[GGA-PBEsol] Au2Ag8In (001) (C2/m), t_film = 6.2 Å: E_surf = 1.3 J m-2
[r²SCAN] Cu2VS4, sheet: workfunction = 6.0 eV
[r²SCAN+D3(BJ)] In5GaP2Sb4 (Pmm2), Cd substituting for In (site 4 of 5), 1 in 10: theoretical energy of the lowest unoccupied state relative to the highest occupied state = 0.000 eV
[LDA] YCu2Sb2S2O4 (I4/mmm), Br substituting for S (Br_S), 1 out of 8: density of states N(E) averaged over approximately E_F ± 0.4 eV = 0.237 states/eV per atom
[SCAN+rVV10] K2Au2ZrTe4 (C222): harmonic average of the effective mass of holes over crystal directions = 0.645 m_e
[LDA] K2FeGeTe4 (I-42m), Ag substituting for Fe, 1 in 4: M_tot per cell = 13 μB, maximum local spin moment = 3.374 μB
[r²SCAN] magnesium peroxide (Pa-3), Sb substituting for Mg (Sb_Mg), 1 out of 16: M_tot per cell = 1 μB, maximum local spin moment = 0.073 μB
[HSE] Ta4WC2N3 (Cm), neutral Ta monovacancy (V_Ta) (next to 3 C and 3 N), relative to the pure elements, supercell of 30 atoms (remark: doubtful: it includes the strain energy of another functional's geometry): energy of formation = 4.9 eV
[HSE] Ruddlesden-Popper Ba2ZrO4 (100) (I4/mmm), t_film = 8.3 Å: theoretical band-gap energy = 3.8 eV
[HSE] Ca2LaInSeS3 (Pm): theoretical band-gap energy = 0.4 eV
[r²SCAN+SOC] LaPd2Ga (10-10) (P6_3/mmc), t_film = 11.4 Å: workfunction = 3.3 eV
[r²SCAN] Ni5Sn (R32), Co substituting for Ni (Co_Ni) (next to 9 Ni and 3 Sn), 1 out of 20 (remark: doubtful: it includes the strain energy of another functional's geometry): substitution energy = 0.4 eV
[LDA] Ir2Sn3 (010) (C2/c), t_film = 12.0 Å (remark: doubtful: it includes the strain energy of another functional's geometry): E_surf = 1.4 J m-2
[GGA-PBEsol] Al5InGa6O18 (P1): enthalpy of formation = -2.3 eV/atom
[r²SCAN] LaCoGa6 (P4/mmm), neutral Ga on the La site (Ga_La), 32-atom host supercell: density of states N(E) averaged over approximately E_F ± 0.4 eV = 0.455 states/eV per atom
[r²SCAN] Mg2SeTe (11-20) (R-3m), t_film = 6.0 Å: theoretical band-gap energy = 0.4 eV
[B3LYP] In3PAs2 (Pm): theoretical band-gap energy = 0.9 eV [measured: In3PAs2 (alloy, F-43m): band gap 0.7 eV (0 K, transmission edge and photoluminescence)]
[GGA-PBEsol] Y2Pt8P (Cm), neutral Pt monovacancy (V_Pt) (site 4 of 5), relative to the pure elements, supercell of 33 atoms: energy of formation = 2.0 eV
[N12] scheelite-type yttrium orthovanadate (101), t_film = 4.6 Å: ionization energy = 6.8 eV
[mBEEF] Co3Ni (Pmmn) (remark: doubtful: it includes the strain energy of another functional's geometry): enthalpy of formation = 0.0 eV/atom
[GGA-PBEsol] LaCr2Si2C (P4/mmm): average volume per atom = 14 Å³ per atom
[LDA] indium titanate (Cmcm), neutral Ti monovacancy (V_Ti), 32-atom host supercell: M_tot per cell = 2 μB, maximum local spin moment = 0.729 μB
[HISS] Y3Te2Se (110) (I4/mmm), t_film = 5.9 Å: theoretical band-gap energy = 0.0 eV
[r²SCAN+SOC] TaNb15 (Cmmm), neutral Nb vacancy (site 4 of 7), 32-atom cell, Nb-rich (remark: doubtful: it includes the strain energy of another functional's geometry): energy of formation = 3.0 eV
[HSE] KAuC2 (P4_2/mmc): theoretical band-gap energy = 3.1 eV
[HSE] LaUAs2 (P4/mmm), (110) surface, 5.9 Å film: density of states N(E) averaged over approximately E_F ± 0.2 eV = 0.140 states/eV per atom, near-E_F spin polarization = 77.58 %, maximum local spin moment = 2.522 μB
[LDA] V2W2CN3 (Fmm2), O substituting for N (O_N) (next to 4 V and 2 W), 1 out of 9 (remark: doubtful: it includes the strain energy of another functional's geometry): substitution energy = -0.3 eV
[HISS] Ca2La3Sn3 (P6_3/mcm), neutral interstitial H (H_i), 32-atom host supercell: density of states N(E) averaged over approximately E_F ± 0.4 eV = 0.305 states/eV per atom
[HSE] HgZn7S4Te4 (P3m1), P substituting for Te (site 4 of 4), 1 in 12 (remark: doubtful): M_tot per cell = 0.000 μB, maximum local spin moment = 0.127 μB
[GAM] γ-magnesium orthogermanate (remark: doubtful: it includes the strain energy of another functional's geometry): enthalpy of formation = -2.0 eV/atom
[r²SCAN] TiSn2PtS8 (P2/m), neutral S monovacancy (V_S) (next to 2 Sn and 1 Ti), relative to the pure elements, supercell of 24 atoms (remark: doubtful: it includes the strain energy of another functional's geometry): energy of formation = 1.5 eV
[PBEsol+D3(BJ)] InGaAl4As6 (Cm) (remark: doubtful: it includes the strain energy of another functional's geometry): mixing enthalpy with respect to Imm2 InAl2As3 and Imm2 GaAl2As3 = 2.756 meV/atom